First-principles data

At the HSE06 level, La2AgMg [Amm2] (lattice parameters set to Sr2AgMg values) shows a density of states within about 0.2 eV of the Fermi level of 1.331 states/eV per atom and a mean Fermi velocity of 2.122 10⁵ m/s. According to HISS, Pt2Se3Te [P3m1] (ε_[1-100] = +2%, uniaxial) has a density of states within about 0.2 eV of the Fermi level of 0.142 states/eV per atom. At the PBEsol+SOC level, TaSb4 [C2/c] (lattice parameters set to VSb4 values) shows a density of states within about 0.2 eV of the Fermi level of 0.441 states/eV per atom. At the HSE06 level, Nb4ZnGeC2 [P-6m2] shows a density of states within about 0.2 eV of the Fermi level of 0.343 states/eV per atom. At the r²SCAN level, Ag4SnSb [P4/mmm] (+0.5% biaxial strain in the (110) plane) shows a density of states within about 0.2 eV of the Fermi level of 0.335 states/eV per atom, an energy relative to the unstrained cell of 0.285 meV/atom and a mean in-plane stress, positive in tension of 0.446 GPa. According to PBEsol+D3(BJ), gray tin (Sn) has a density of states within about 0.2 eV of the Fermi level of 0.051 states/eV per atom. At the HSE06 level, ScZrW4 [F-43m] ((111)-plane biaxial strain: -0.75%) shows a density of states within about 0.2 eV of the Fermi level of 0.564 states/eV per atom, an energy relative to the unstrained cell of 2.330 meV/atom and a mean in-plane stress, positive in tension of -2.827 GPa. According to PBEsol, Ta3Al2Si4 [C2] has a density of states within about 0.2 eV of the Fermi level of 0.198 states/eV per atom, a shear modulus (Hill average) of 128.8 GPa, a Young's modulus (Hill average) of 311.0 GPa, a Poisson's ratio (Hill average) of 0.207, a longitudinal speed of sound in a polycrystal of 6.309 km/s and a transverse speed of sound in a polycrystal of 3.833 km/s. At the PBEsol level, Hf2V3Co [R-3m] (+2% uniaxial deformation along [11-20], cell otherwise fixed) shows a density of states within about 0.2 eV of the Fermi level of 0.816 states/eV per atom, an energy relative to the unstrained cell of 4.564 meV/atom and a uniaxial stress, positive in tension of 4.826 GPa. According to r2SCAN+SOC, ScNb3Zr2 [P-62m] (lattice parameters set to ScHf3Zr2 values) has a density of states within about 0.2 eV of the Fermi level of 1.242 states/eV per atom. At the r²SCAN level, IrCu8 [I4/mmm] shows a density of states within about 0.2 eV of the Fermi level of 0.430 states/eV per atom. According to LDA, K2TiNbO6 [Fm-3m] has a density of states within about 0.2 eV of the Fermi level of 0.447 states/eV per atom. According to rMS-RPBEl, ScZn2GaAl [Imm2] has a density of states within about 0.2 eV of the Fermi level of 0.231 states/eV per atom. According to r²SCAN, BaCu2Ni [R3m] has a density of states within about 0.2 eV of the Fermi level of 0.547 states/eV per atom, a mean Fermi velocity of 4.948 10⁵ m/s, a Drude plasma energy (mean over directions) of 4.720 eV, a Drude plasma energy (in the basal plane) of 5.428 eV, a Drude plasma energy (along c) of 2.808 eV and a resistivity times mean free path, ρλ (mean over directions) of 13.11 10⁻¹⁶ Ω m². At the SCAN+rVV10 level, CaScSe2 [P4/mmm] (lattice parameters set to CaYSe2 values) shows a density of states within about 0.2 eV of the Fermi level of 0.474 states/eV per atom and a mean Fermi velocity of 5.036 10⁵ m/s. At the rev-vdW-DF2 level, TaZrCrRu [P4mm] shows a density of states within about 0.2 eV of the Fermi level of 0.715 states/eV per atom, a mean Fermi velocity of 3.879 10⁵ m/s, a spin polarisation near the Fermi level of -15.95 % and a largest spin moment on one atom of 0.660 μB. At the HSE06 level, MnCu2Al Heusler alloy shows a density of states within about 0.2 eV of the Fermi level of 0.281 states/eV per atom, a spin polarisation near the Fermi level of -21.36 % and a largest spin moment on one atom of 4.266 μB. When it is measured, the ordered moment is 3.7 μB (for Mn, 77 K, neutron diffraction). According to HSEsol, LiO8 [C2] (remark: doubtful: the k-mesh, or the interpolation on it, may be too coarse) has a density of states within about 0.2 eV of the Fermi level of 0.199 states/eV per atom. According to r²SCAN, LuCoBN [P4/nmm] has a density of states within about 0.2 eV of the Fermi level of 0.226 states/eV per atom. According to LDA, HfZrCu2 [P4mm] has a density of states within about 0.2 eV of the Fermi level of 0.538 states/eV per atom and a mean Fermi velocity of 5.050 10⁵ m/s. At the HSE12s level, GeSiC [P3m1] (at 3 GPa) shows a density of states within about 0.2 eV of the Fermi level of 0.147 states/eV per atom. According to BEEF-vdW, HfInSeS [R3m] has a density of states within about 0.2 eV of the Fermi level of 0.475 states/eV per atom and a mean Fermi velocity of 4.928 10⁵ m/s. At the SCAN level, WTaAl2 [Cmmm] shows a density of states within about 0.2 eV of the Fermi level of 0.567 states/eV per atom and a mean Fermi velocity of 5.824 10⁵ m/s. At the r2SCAN+SOC level, A15 V3Au [Pm-3n] ((110)-plane biaxial strain: +1.6%) shows a density of states within about 0.2 eV of the Fermi level of 1.629 states/eV per atom, an energy relative to the unstrained cell of 6.818 meV/atom and a mean in-plane stress, positive in tension of 4.826 GPa. At the LDA level, MnNi3S4 [P-43m] ((110)-plane biaxial strain: -1.5%) shows a density of states within about 0.2 eV of the Fermi level of 0.513 states/eV per atom. According to PBEsol, ZrNbAlC [P-3m1] has a density of states within about 0.2 eV of the Fermi level of 0.333 states/eV per atom, a shear modulus (Hill average) of 109.5 GPa, a Young's modulus (Hill average) of 265.7 GPa, an energy relative to the P63mc structure of 23.74 meV/atom, a Poisson's ratio (Hill average) of 0.213 and a longitudinal speed of sound in a polycrystal of 7.118 km/s. At the vdW-DF2 level, LaRh2Pt3 [Cmmm] shows a density of states within about 0.2 eV of the Fermi level of 0.874 states/eV per atom. At the WC level, antiperovskite Sc3InN (-3% uniaxial deformation along [111], cell otherwise fixed) shows a density of states within about 0.2 eV of the Fermi level of 0.459 states/eV per atom. At the PBEsol level, WRuCo2 [P4/mmm] shows a density of states within about 0.2 eV of the Fermi level of 0.824 states/eV per atom, a mean Fermi velocity of 3.137 10⁵ m/s, a shear modulus (Hill average) of 176.1 GPa, a Young's modulus (Hill average) of 445.7 GPa, an elastic constant C11 of 479.4 GPa and an elastic constant C12 of 273.9 GPa. According to rVV10, AuSn2 [R-3m] (sheared by +1.5% between the [11-20] and [0001] axes) has a density of states within about 0.2 eV of the Fermi level of 0.505 states/eV per atom and a mean Fermi velocity of 9.381 10⁵ m/s. At the vdW-DF2 level, Ti3RuCN3 [P4mm] (lattice parameters set to Ti3NbCN3 values) shows a density of states within about 0.2 eV of the Fermi level of 0.458 states/eV per atom. According to PBEsol+SOC, PdCo8 [I4/mmm] ((001)-plane biaxial strain: +2%) has a density of states within about 0.2 eV of the Fermi level of 1.174 states/eV per atom, a largest spin moment on one atom of 1.711 μB and a largest orbital moment on one atom, in size of 0.079 μB.